r²SCAN predicts that tetragonal GaAgSiTe₄ (space group I-4) has a volume of 31.1 Å³ per atom.

HSE06 gives trigonal AlInCdTe₄ (space group P3m1) a volume of 34.9 Å³ per atom.

r²SCAN predicts that cubic Sn₄Pd₄Hf₃ (space group P-43m) has a volume of 22.9 Å³ per atom.

LDA gives trigonal Bi₂PbO₆ (space group P-31m) a volume of 15.4 Å³ per atom.

In the lab, AgCrS2 (R3m) shows a volume of 17.93 Å³/atom (4 K, diffraction). r²SCAN predicts that rhombohedral silver chromium disulfide (space group R-3m) has a volume of 19.4 Å³ per atom.

r2SCANh predicts that orthorhombic Be₂Li₂GeO₅ (space group Pna2₁) has a volume of 8.6 Å³ per atom.

r2SCAN+rVV10 predicts that Ba3Pb4Te5Se2 (space group I4/mmm) has a volume of 36.1 Å³ per atom.

r2SCAN+rVV10 predicts that BaCrCl4 (space group I4/mcm) has a volume of 27.9 Å³ per atom.